## silica (SiO2) in #9, (010) facet, 4.3 Å film
HSE06@PBE results
calculated smallest direct gap: 7.413 eV
experiment: bulk SiO2 (P42/mnm): optical gap 8.75 eV (single crystal, 290 K, optical absorption threshold)

## Si6Ge5Sn in P3m1, neutral Ge interstitial, 36-atom cell
GGA-PBE results
max. displacement of host atoms: 2.247 Å

## Ga2PAs in Pmn21, (100) surface, 3.9 Å film
HSE06@PBE results
valence band maximum below the vacuum level: 5.81 eV

## TiGeO4 in P-421m, (001) surface, 17.6 Å film
GGA-PBE results
remark: doubtful: it includes the strain energy of another functional's geometry
surface energy σ: 1.78 J/m²

## B2 AgCd, neutral Ag-site vacancy, 32-atom cell
GGA-PBEsol results
near-Fermi-level density of states (DOS, window half-width ≈ 0.4 eV): 0.282 states/eV per atom

## alpha-tin monosulfide, neutral Li interstitial, 32-atom cell, S-rich
PET-OMat-S (machine-learned potential) results
remark: doubtful: it includes the strain energy of another functional's geometry
defect formation energy: -0.64 eV

## (100)-oriented PbGeSSe surface in #31, 8.0 Å film
HSE06 results
valence band maximum below the vacuum level: 5.04 eV

## Cu2SeBr in R3m, (11-20) surface, 7.7 Å film
GGA-PBEsol results
near-Fermi-level density of states (DOS, window half-width ≈ 0.2 eV): 0.537 states/eV per atom

## CdSnO3 in R32
MACE-MPA-0 (machine-learned potential) results
K0: 138 GPa
experiment: CdSnO3 (phase not stated): bulk modulus 185 GPa

## WSiO4 in #119, Sb atom occupying a W lattice site, 1 in 4
r²SCAN results
M_tot per cell: 1 Bohr magnetons
highest spin magnetic moment among all atomic sites: 0.306 Bohr magnetons

## Hf3CN2 in #71
GGA-PBEsol results
cell volume per atom: 11.7 Å3/atom

## ordered W0.5Mo0.5O3 in #4
GGA-PBEsol results
average distance d_avg from W to the 6 nearest atoms: 1.928 Å

## Ga2AlP3 in #156, neutral Ga-site vacancy (site 1 of 2), 24-atom cell
rSCAN results
remark: doubtful
M_tot per cell: 1.094 Bohr magnetons

## Ti3Ta3C4Si2 in #156, neutral Ta-site vacancy (site 1 of 3), 48-atom cell, from the pure elements
MACE-MPA-0 (machine-learned potential) results
defect formation energy: 3.53 eV

## Na4SSe in P4/mmm, (101) surface, 11.5 Å film
HSE06@PBE results
valence band maximum below the vacuum level: 4.67 eV

## (010)-oriented SrHfRu4Si4 surface in #12, 4.1 Å film
PET-MAD-S 1.6 (machine-learned potential) results
surface energy σ: 2.04 J/m²

## Ga2Al2N3P in P3m1, Se substituting for P, 1 in 4
LDA results
remark: doubtful: it includes the strain energy of another functional's geometry
substitution energy: 0.37 eV

## Hf3Zr3N4O6 in #8, C atom occupying a N lattice site (site 4 of 4), 1 in 8
GGA-PBEsol results
M_tot per cell: 0.999 Bohr magnetons
highest spin magnetic moment among all atomic sites: 0.269 Bohr magnetons

## Na3Sc3Ag6As4P2 in P321, neutral As vacancy (next to 6 Ag and 3 Na), 36-atom cell
GGA-PBE results
average outward displacement of the defect's nearest neighbors: -0.096 Å
max. displacement of host atoms: 0.212 Å

## Ba2LaCu3O6 in #123, K atom occupying a Ba lattice site, 1 in 4
GGA-PBEsol results
lattice constant a: 3.882 Å
length of lattice vector c: 11.85 Å
average bond length at the dopant site (8 nearest neighbors): 2.840 Å
lattice volume change on a per-atom basis: -1.452 %

## ThCr2Si2-type BaCo2As2, Zn atom occupying a Co lattice site, 25% Zn
r²SCAN results
near-Fermi-level density of states (DOS, window half-width ≈ 0.4 eV): 0.600 states/eV per atom
spin polarisation in the vicinity of the Fermi level: -14.62 %
M_tot per cell: 4.428 Bohr magnetons
highest spin magnetic moment among all atomic sites: 1.524 Bohr magnetons

## ordered Ga0.5In1.5O3 in #146
PBE+D3 results
cell volume per atom: 12.4 Å3/atom

## Sb2STe2 in #160, 2D sheet, 3 layers
PBEsol+D3(BJ) results
remark: doubtful
E_vac − EF: 3.75 eV
experiment: Sb2STe2 (R-3m): work function 5 eV (single crystal, (0001) face, two-photon photoemission)

## (11-20)-oriented CuGaAsBr surface in #160, 6.1 Å film
PBE+D4 results
remark: doubtful: it includes the strain energy of another functional's geometry
surface energy σ: 0.52 J/m²